| Formula | Symmetry | Theory | Remark | Result | measured |
|---|---|---|---|---|---|
| Co7Mo9N16 | P-3m1 | DFT-r2SCAN | the magnetic order is undecided | site magnetic moment (max.) 2.24 μ_B; magnetisation μ_0M 0.15 T; Fermi-level spin polarization magnitude 31 % | - |
| Cu3MnCr4O12 | Im-3 | DFT-r2SCAN | - | site magnetic moment (max.) 4.51 μ_B; magnetisation μ_0M 0.00 T; Fermi-level spin polarization magnitude 0.0 %; energy by which FM order is favored over the best competing order -60 meV per magnetic atom | - |
| β-PbO | Pbcm | r²SCAN+rVV10 | - | V/N 19 Å^3/atom | volume = 19.30 Å³/atom (diffraction) |
| Na2BeO2 | Ibam | DFT-r2SCAN | - | ΔE_f -2.1 eV atom⁻¹ | - |
| Pb(OH)3 | P1 | DFT-r2SCAN | - | net spin moment 0.0 μ_B/atom | - |
| anti-K2NiF4-type Ca4As2O | - | r²SCAN+rVV10 | - | mass per unit volume 3.46 g/cc; decomposition energy (negative if stable) -54 meV per atom; atomization energy per atom 4.53 eV atom⁻¹ | - |
| Ba2ZrGeO6 | Fm-3m | DFT-HSE06 | - | net spin moment 0.0 μ_B/atom | - |
| Pd6Ge2P | P-6 | DFT-r2SCAN | - | mass per unit volume 10.14 g/cc; decomposition energy (negative if stable) 16 meV per atom; atomization energy per atom 4.48 eV atom⁻¹; total DOS at the Fermi energy 0.18 per eV per atom | - |
| Lu2OsIr3B4 | C2 | DFT-r2SCAN | - | net spin moment 0.0 μ_B/atom | - |
| Tl2Cd3(CN2)4 | C2/m | DD-r²SCANH with spin-orbit coupling | - | theoretical E_gap 2.9 eV | - |
| NbI3Br | C2/m | DFT-HSE06 | - | theoretical E_gap 1.5 eV | - |
| Eu3V2O7 | I4/mmm | DFT-r2SCAN | - | net spin moment 1.9 μ_B/atom | - |
| GdPd2Cd | Fm-3m | DFT-r2SCAN | - | V/N 19 Å^3/atom | - |
| KNa2Sb | Fm-3m | DFT-HSE06 | - | theoretical E_gap 1.5 eV | band gap = 1.0 eV (cubic, p-type photocathode) |
| Rb2LiNiO4 | I-4 | DFT-r2SCAN | - | ΔE_f -1.2 eV atom⁻¹ | - |
| CeReFeB6 | Pmmm | DFT-r2SCAN | - | mass per unit volume 8.66 g/cc; decomposition energy (negative if stable) 53 meV per atom; atomization energy per atom 6.41 eV atom⁻¹; total DOS at the Fermi energy 0.31 per eV per atom | - |